PBEsol gives CuMgO2 (P-6m2, no. 187) a lowest zone-center optical phonon frequency (negative if imaginary) of 213.7 cm-1.
vdW-DF-C09 gives SnHgAg2Se4 (I-42m, no. 121) an atomic volume of 27.7 Å³/atom. Measurements on SnHgAg2Se4 (Pmn21) find a volume of 27.13 Å³/atom (diffraction).